First-principles data

## LiAlGe (F-43m)
r2SCAN+D3(BJ) results
volume: 17.5 Å³/atom
experimental value: volume = 17.81 Å³/atom (293 K, diffraction)

## Si3N2O3 (Cmcm)
DFT-PBEsol results
volume: 8.8 Å³/atom

## Li5NCl2 (R-3m, no. 166)
DFT-r2SCAN results
volume: 13.4 Å³/atom

## Al3GaS4Te2 (Cm)
WC results
volume: 25.0 Å³/atom